DFT results

Calculations on CaAl2SnO6 (space group R3) with PBEsol yield a shear modulus (Hill average) of 95.89 GPa, a Young's modulus (Hill average) of 241.6 GPa, an elastic constant C11 of 350.3 GPa, an elastic constant C12 of 143.2 GPa and an elastic constant C13 of 77.42 GPa.
With PET-OMat-S (machine-learned potential), we obtain for Mg2Hg2SeTe3 (space group P-4m2) a shear modulus (Hill average) of 11.16 GPa, a Young's modulus (Hill average) of 30.28 GPa, an elastic constant C11 of 55.33 GPa, an elastic constant C12 of 19.87 GPa, an elastic constant C13 of 30.71 GPa and an elastic constant C33 of 43.74 GPa.
Calculations on cesium silver chloride (Cs₃Ag₂Cl) (space group P4/mmm) with PBEsol yield a shear modulus (Hill average) of 7.69 GPa, a Young's modulus (Hill average) of 19.05 GPa, an elastic constant C11 of 20.14 GPa, an elastic constant C12 of 7.03 GPa, an elastic constant C13 of 8.09 GPa and an elastic constant C33 of 23.29 GPa.
With PET-OMat-S (machine-learned potential), we obtain for strontium tin germanide (SrSn₂Ge₂) (space group P3̄m1) a shear modulus (Hill average) of 17.99 GPa, a Young's modulus (Hill average) of 47.00 GPa, an elastic constant C11 of 66.01 GPa, an elastic constant C12 of 46.52 GPa, an elastic constant C13 of 19.89 GPa and an elastic constant C33 of 64.37 GPa.
Calculations on ordered BaGe₁.₅Si₀.₅ (space group P6̄m2) with PET-OMAD-S (machine-learned potential) yield a shear modulus (Hill average) of 14.18 GPa, a Young's modulus (Hill average) of 38.21 GPa, an elastic constant C11 of 60.42 GPa, an elastic constant C12 of 52.73 GPa, an elastic constant C13 of 20.84 GPa and an elastic constant C33 of 69.96 GPa.
Calculations on In6P5Sb (space group P3m1) with PBEsol yield a shear modulus (Hill average) of 27.45 GPa, a Young's modulus (Hill average) of 71.55 GPa, an elastic constant C11 of 99.16 GPa, an elastic constant C12 of 45.80 GPa, an elastic constant C13 of 34.24 GPa and an elastic constant C33 of 119.2 GPa.
With PET-MAD-S 1.6 (machine-learned potential), we obtain for HfNbCS (space group P-6m2) a shear modulus (Hill average) of 107.9 GPa, a Young's modulus (Hill average) of 267.5 GPa, an elastic constant C11 of 297.3 GPa, an elastic constant C12 of 92.91 GPa, an elastic constant C13 of 115.5 GPa and an elastic constant C33 of 297.9 GPa.
Calculations on the Zr-Ti-Ag-Au compound Zr₆Ti₄AgAu (space group I4/mmm) with PET-MAD-S 1.6 (machine-learned potential) yield a shear modulus (Hill average) of 30.60 GPa, a Young's modulus (Hill average) of 82.59 GPa, an elastic constant C11 of 115.2 GPa, an elastic constant C12 of 76.10 GPa, an elastic constant C13 of 83.14 GPa and an elastic constant C33 of 109.1 GPa.
With MACE-MPA-0 (machine-learned potential), we obtain for Cu₂InAlS₂Se₂ (space group P1) a shear modulus (Hill average) of 24.24 GPa, a Young's modulus (Hill average) of 64.31 GPa, a Poisson's ratio (Hill average) of 0.327, a longitudinal speed of sound in a polycrystal of 4.510 km/s, a transverse speed of sound in a polycrystal of 2.289 km/s and an elastic Debye temperature of 272.5 K.
With PET-OMat-S (machine-learned potential), we obtain for Cu₂CdSnTe₂S₂ (space group Fmm2) a shear modulus (Hill average) of 20.02 GPa, a Young's modulus (Hill average) of 53.12 GPa, a highest zone-centre vibration of the computed cell of 272.7 cm⁻¹, an energy of mixing from Cu2CdSnTe4 and Cu2CdSnS4 in the I-42m structure of 39.11 meV/atom, a Poisson's ratio (Hill average) of 0.327 and a longitudinal speed of sound in a polycrystal of 3.801 km/s.
With MACE-MPA-0 (machine-learned potential), we obtain for strontium copper aluminum silicide (SrCuAlSi₂) (space group I4̄m2) a shear modulus (Hill average) of 43.34 GPa, a Young's modulus (Hill average) of 108.7 GPa, an elastic constant C11 of 134.4 GPa, an elastic constant C12 of 27.65 GPa, an elastic constant C13 of 53.33 GPa and an elastic constant C33 of 125.8 GPa.
Calculations on FeNi5 (space group P-62m) with MEAM (force field) yield a shear modulus (Hill average) of 82.10 GPa, a Young's modulus (Hill average) of 214.0 GPa, an elastic constant C11 of 303.9 GPa, an elastic constant C12 of 137.7 GPa, an elastic constant C13 of 103.9 GPa and an elastic constant C33 of 331.7 GPa.
With MACE-MPA-0 (machine-learned potential), we obtain for Au₂ZnSiS₂Se₂ (space group C2) a shear modulus (Hill average) of 12.86 GPa, a Young's modulus (Hill average) of 35.23 GPa, a Poisson's ratio (Hill average) of 0.370, a longitudinal speed of sound in a polycrystal of 3.118 km/s, a transverse speed of sound in a polycrystal of 1.417 km/s and an elastic Debye temperature of 167.3 K.
With PET-OMAD-S (machine-learned potential), we obtain for TiGeO4 (space group Cmmm) a shear modulus (Hill average) of 113.7 GPa, a Young's modulus (Hill average) of 290.9 GPa, a Poisson's ratio (Hill average) of 0.280, a longitudinal speed of sound in a polycrystal of 8.488 km/s, a transverse speed of sound in a polycrystal of 4.693 km/s and an elastic Debye temperature of 725.1 K.
Calculations on CdSnSSe (space group P6̄m2) with PBEsol+U yield a shear modulus (Hill average) of 18.95 GPa, a Young's modulus (Hill average) of 51.90 GPa, an elastic constant C11 of 86.20 GPa, an elastic constant C12 of 49.76 GPa, an elastic constant C13 of 52.02 GPa and an elastic constant C33 of 126.0 GPa.
Calculations on francium thallium indium bromide (Fr₂TlInBr₆) (space group Fm3̄m) with PET-MAD-S 1.6+D3(BJ) (machine-learned potential) yield a shear modulus (Hill average) of 6.85 GPa, a Young's modulus (Hill average) of 18.49 GPa, an elastic constant C11 of 47.23 GPa, an elastic constant C12 of 7.38 GPa, an elastic constant C44 of 2.69 GPa and a Poisson's ratio (Hill average) of 0.351.
Calculations on ZrRhPdAu (space group Pmmm) with MACE-MPA-0 (machine-learned potential) yield a shear modulus (Hill average) of 80.92 GPa, a Young's modulus (Hill average) of 213.8 GPa, a Poisson's ratio (Hill average) of 0.321, a longitudinal speed of sound in a polycrystal of 4.971 km/s, a transverse speed of sound in a polycrystal of 2.552 km/s and an elastic Debye temperature of 333.4 K.
Calculations on Ga₆SbAs₅ (space group Cm) with PET-OMAD-S (machine-learned potential) yield a shear modulus (Hill average) of 29.89 GPa, a Young's modulus (Hill average) of 76.18 GPa, a highest zone-centre vibration of the computed cell of 257.7 cm⁻¹, an energy of mixing from GaSb and GaAs in the R-3m structure of 7.713 meV/atom, a Poisson's ratio (Hill average) of 0.274 and a Vickers hardness (empirical estimate) of 4.514 GPa.
With PET-OMat-S (machine-learned potential), we obtain for the V-Pd-Ni compound VPd₂Ni₂ (space group C2/m) a shear modulus (Hill average) of 64.13 GPa, a Young's modulus (Hill average) of 172.2 GPa, a Poisson's ratio (Hill average) of 0.343, a longitudinal speed of sound in a polycrystal of 5.248 km/s, a transverse speed of sound in a polycrystal of 2.568 km/s and an elastic Debye temperature of 365.1 K.
With PET-OMAD-S (machine-learned potential), we obtain for ordered ZnS₀.₄Te₀.₆ (space group I4̄m2) a shear modulus (Hill average) of 26.30 GPa, a Young's modulus (Hill average) of 68.33 GPa, an elastic constant C11 of 101.0 GPa, an elastic constant C12 of 26.23 GPa, an elastic constant C13 of 45.47 GPa and an elastic constant C33 of 74.45 GPa.
Calculations on RbTaSICl₃ (space group P1) with PBEsol yield a shear modulus (Hill average) of 4.98 GPa, a Young's modulus (Hill average) of 12.30 GPa, a highest zone-centre vibration of the computed cell of 457.1 cm⁻¹, a Poisson's ratio (Hill average) of 0.236, a longitudinal speed of sound in a polycrystal of 1.881 km/s and a transverse speed of sound in a polycrystal of 1.105 km/s.
Calculations on vanadium silver aluminum carbide (V₄AgAlC₂) (space group P6̄m2) with PET-OMat-S (machine-learned potential) yield a shear modulus (Hill average) of 83.32 GPa, a Young's modulus (Hill average) of 211.3 GPa, an elastic constant C11 of 290.9 GPa, an elastic constant C12 of 84.37 GPa, an elastic constant C13 of 92.60 GPa and an elastic constant C33 of 249.2 GPa.
Calculations on Zn₃Be₃Se₅Te (space group P3m1) with PET-OMAD-S (machine-learned potential) yield a shear modulus (Hill average) of 34.55 GPa, a Young's modulus (Hill average) of 88.16 GPa, an elastic constant C11 of 115.8 GPa, an elastic constant C12 of 41.68 GPa, an elastic constant C13 of 35.52 GPa and an elastic constant C33 of 133.1 GPa.
Calculations on indium silver selenide (InAgSe₂) (space group P2/m) with PET-OMat-S (machine-learned potential) yield a shear modulus (Hill average) of 11.01 GPa, a Young's modulus (Hill average) of 30.27 GPa, a Poisson's ratio (Hill average) of 0.375, a longitudinal speed of sound in a polycrystal of 3.007 km/s, a transverse speed of sound in a polycrystal of 1.343 km/s and an elastic Debye temperature of 152.5 K. In experiments on InAgSe2 (I-42d), the transverse speed of sound is 1.51 km/s (by ultrasonic resonance interference, on a polycrystal). In experiments on InAgSe2 (chalcopyrite, I-42d), the Debye temperature is 138 K (single crystal). In experiments on InAgSe2 (tetragonal chalcopyrite, I-42d), the longitudinal speed of sound is 3.296 km/s (ceramic, ultrasonic resonance interference).
With PBEsol, we obtain for CuHg₂GaTe₂SeS (space group P1) a shear modulus (Hill average) of 19.65 GPa, a Young's modulus (Hill average) of 52.68 GPa, a highest zone-centre vibration of the computed cell of 295.8 cm⁻¹, an energy of mixing from CuHg2GaTe3S and CuHg2GaSe3S in the Cm structure of 1.035 meV/atom, a Poisson's ratio (Hill average) of 0.340 and a longitudinal speed of sound in a polycrystal of 3.399 km/s.
Calculations on the Sc-Hf-Ru-Fe compound ScHfRuFe (space group F4̄3m) with MACE-MPA-0 (machine-learned potential) yield a shear modulus (Hill average) of 82.01 GPa, a Young's modulus (Hill average) of 211.6 GPa, an elastic constant C11 of 318.8 GPa, an elastic constant C12 of 92.28 GPa, an elastic constant C44 of 65.93 GPa and a Poisson's ratio (Hill average) of 0.290.
With PET-OMAD-S (machine-learned potential), we obtain for the Ti-Nb-W-Al compound TiNbWAl (space group I4/mmm) a shear modulus (Hill average) of 69.99 GPa, a Young's modulus (Hill average) of 182.8 GPa, a highest zone-centre vibration of the computed cell of 332.7 cm⁻¹, an energy of mixing from Ti2WAl and Nb2WAl in the P4/mmm structure of -20.39 meV/atom, a Poisson's ratio (Hill average) of 0.305 and a longitudinal speed of sound in a polycrystal of 5.263 km/s.
With MACE-MPA-0 (machine-learned potential), we obtain for Ag2InAlS2Se2 (space group P1) a shear modulus (Hill average) of 15.46 GPa, a Young's modulus (Hill average) of 41.97 GPa, a Poisson's ratio (Hill average) of 0.358, a longitudinal speed of sound in a polycrystal of 3.832 km/s, a transverse speed of sound in a polycrystal of 1.804 km/s and an elastic Debye temperature of 205.8 K.
With SevenNet-0 (machine-learned potential), we obtain for La2RuAgC (space group P4/mmm) a shear modulus (Hill average) of 16.60 GPa, a Young's modulus (Hill average) of 46.64 GPa, an elastic constant C11 of 110.3 GPa, an elastic constant C12 of 51.77 GPa, an elastic constant C13 of 55.06 GPa and an elastic constant C33 of 233.6 GPa.
With LDA, we obtain for V3Cu (space group Pm-3n) (remark: doubtful) a shear modulus (Hill average) of 86.25 GPa, a Young's modulus (Hill average) of 227.7 GPa, an elastic constant C11 of 370.9 GPa, an elastic constant C12 of 131.2 GPa, an elastic constant C44 of 69.03 GPa and a Poisson's ratio (Hill average) of 0.320.
Calculations on MoRu5Si4 (space group P4/mmm) with PBEsol yield a shear modulus (Hill average) of 122.1 GPa, a Young's modulus (Hill average) of 320.4 GPa, an elastic constant C11 of 530.9 GPa, an elastic constant C12 of 148.0 GPa, an elastic constant C13 of 178.5 GPa and an elastic constant C33 of 486.2 GPa.
Calculations on K2TeBr4 (space group I4/mmm) with PET-MAD-S 1.6 (machine-learned potential) yield a shear modulus (Hill average) of 6.21 GPa, a Young's modulus (Hill average) of 15.88 GPa, an elastic constant C11 of 28.58 GPa, an elastic constant C12 of 7.37 GPa, an elastic constant C13 of 4.47 GPa and an elastic constant C33 of 20.09 GPa.